First-principles data

PBE+D3(BJ) predicts that LaOBiTe2 [P4/nmm] has a V/N of 28.6 Å^3/atom.
GGA-PBEsol predicts that HfZr3O8 [Amm2] (-0.5% biaxial strain in the (010) plane) has a V/N of 11.0 Å^3/atom.
PET-OMat-S (machine-learned potential) predicts that Sc3InAlN5 [Imm2] (-0.75% biaxial strain parallel to (001)) has a V/N of 11.1 Å^3/atom.
When unstrained Zr2N2S (P63/mmc) is measured, the volume is 14.47 Å³/atom (diffraction). PET-MAD-S 1.6 (machine-learned potential) gives β-Zr2N2S (uniaxial strain ∥ [1-100]: +1.5%) a V/N of 14.7 Å^3/atom.